{"compound": "O6 Pb3 S1", "space_group": "Cmcm", "method": "r2SCAN", "calculated smallest direct gap [eV]": 3.135}
{"compound": "Cs1 F6 Rb1 Sn1", "space_group": "P3m1", "system": "-1% biaxial strain in the (10-10) plane", "method": "PBEsol", "calculated smallest direct gap [eV]": 5.443}
{"compound": "Cu3PSe4", "space_group": "Pmn21", "system": "+1% biaxial strain in the (100) plane, other dimensions held", "method": "r2SCAN", "calculated smallest direct gap [eV]": 0.299, "expt.": "unstrained Cu3PSe4 (Pmn21): band gap = 1.4 eV (powder, 295 K, diffuse reflectance)"}
{"compound": "orthorhombic perovskite RbNbO3", "system": "-1.2% uniaxial strain along [001]", "method": "PBE0", "calculated smallest direct gap [eV]": 4.965}
{"compound": "Mo2Se3Te", "space_group": "P3m1", "system": "-0.5% uniaxial strain along [11-20]", "method": "HSE06@PBE", "calculated smallest direct gap [eV]": 1.716, "expt.": "Mo2Se3Te (alloy, P63/mmc): optical gap = 1.42 eV (1 layer, photoluminescence peak)"}
{"compound": "beta-quartz SiO2", "system": "+1.5% biaxial strain in the (10-10) plane", "method": "HSE06@PBE", "calculated smallest direct gap [eV]": 7.516, "expt.": "unstrained SiO2 (P42/mnm): optical gap = 8.75 eV (single crystal, 290 K, optical absorption threshold)"}
{"compound": "Cl4 Cu1 Ga1", "space_group": "P2/m", "method": "PBE+D3", "calculated smallest direct gap [eV]": 0.628}
{"compound": "ZrTiPtSe6", "space_group": "R3", "method": "PBE", "calculated smallest direct gap [eV]": 0.545}
{"compound": "Nb2O5", "space_group": "P2/m", "system": "-3% uniaxial strain along [010]", "method": "PBE", "calculated smallest direct gap [eV]": 2.524, "expt.": "unstrained Nb2O5 (orthorhombic T-phase, Pbam): band gap = 3.42 eV (powder, UV-vis spectroscopy)"}
{"compound": "cubic PbHfO3", "method": "HSE06", "calculated smallest direct gap [eV]": 3.534, "expt.": "PbHfO3 (perovskite, Pbam): band gap = 3.4 eV (optical measurement)"}
{"compound": "Ga1 In1 N2", "space_group": "Cm", "system": "+3% uniaxial strain along [100]", "method": "PBEsol", "calculated smallest direct gap [eV]": 0.197, "expt.": "In0.5Ga0.5N (alloy, wurtzite, P63mc): band gap = 1.75 eV (film, 295 K, optical absorption)"}
{"compound": "α-Al2O3", "space_group": "R-3c", "system": "at 15 GPa", "method": "HSE06@PBE", "calculated smallest direct gap [eV]": 8.672, "expt.": "Al2O3 (hR10, R-3c) at ambient pressure: band gap = 8.7 eV (ceramic, >99% purity)"}